When NNbO (P21/c) is measured, the band gap is 2.3 eV (film, 40 nm, (100) face, absorption edge from transmittance and reflectance). Within PBE, a (100) slab of tetragonal NNbO (I4_1md, #109) (5.9 Å thick) is found to have a computed band gap of 1.26 eV.

Within MACE-MPA-0 (machine-learned potential), a (100) slab of monoclinic CoGe (5.7 Å thick) is found to have a surface energy of 1.69 J/m².

Bi substituting for Nb (Bi_Nb) in hexagonal NbS2Se2W (P-6m2, #187) (1-in-4 replacement) was studied in r2SCAN+rVV10, where its density of states within about 0.4 eV of the Fermi level equals 0.325 states/eV per atom.

In2SeS (P-3m1) was studied in PBE+D3, where its volume equals 28.5 Å³ per atom.

Within PBEsol, a neutral Cd monovacancy (V_Cd) in rhombohedral ordered Cd0.5Zn0.5SnO3 (R3, #146) (periodic cell with 40 atoms) is found to have a net spin moment of the cell of 2.001 μB and a largest spin moment on one atom of 0.150 μB.

Sn substituting for As (Sn_As) in hexagonal AsO4Tl3 (P6_3, #173) (1-in-4 replacement) was studied in PBEsol, where its computed widest gap near the Fermi level equals 2.384 eV and its computed gap between filled and empty levels equals 0.000 eV.

Fe substituting for Mo (Fe_Mo) (next to 6 Se) in trigonal ordered W0.5Mo0.5S0.75Se1.25 (P3m1, #156) (1-in-6 replacement) was studied in PBE+D3(BJ), where its lattice constant a equals 3.219 Å, its lattice constant c equals 25.02 Å, its mean distance from the doped site to its 6 nearest neighbours equals 2.427 Å and its change in volume per atom equals -0.685 %.

A (10-10) slab of trigonal As2In6P3Sb (P31m, #157) (19.2 Å thick) was studied in PBEsol, where its electron affinity equals 4.29 eV.

A neutral I-on-Cl antisite defect (I_Cl) in rhombohedral ordered CsCl0.5I0.5 (R-3m, #166) (periodic cell with 28 atoms) was studied in LDA, where its computed widest gap near the Fermi level equals 3.871 eV and its computed gap between filled and empty levels equals 3.871 eV.

N substituting for O (N_O) (site 1 of 4) in monoclinic ordered Mg0.25Zn0.75O (Cm, #8) (-2.4% biaxial strain in the (11-20) plane, 1/16 doping) was studied in SevenNet-l3i5 (machine-learned potential), where its substitution energy equals 5.21 eV.

Within r2SCAN+D3(BJ), orthorhombic Bi3Mg2O12Sb (Cmm2, #35) is found to have an energy of formation of -1.57 eV per atom.

A (100) slab of orthorhombic ordered Ga0.8Al0.2P (Imm2, #44) (7.8 Å thick) was studied in PBE+D4, where its ionization potential equals 5.58 eV.

A (11-20) slab of trigonal Ge2S3Sn (P3m1, #156) (3.8 Å thick) was studied in LAK, where its electron affinity equals 3.64 eV.

Within PBEsol, rhombohedral CSnTeZn (R3m, #160) is found to have a lattice constant a of 3.810 Å and a lattice constant c of 20.11 Å.

triclinic CaMg5O12W2 (P-1, #2) was studied in r2SCAN, where its energy of formation equals -2.77 eV per atom.

Within PBE, a (11-20) slab of hexagonal AsAu2La2Sn (P-6m2, #187) (4.7 Å thick) (remark: doubtful) is found to have a density of states within about 0.2 eV of the Fermi level of 0.445 states/eV per atom.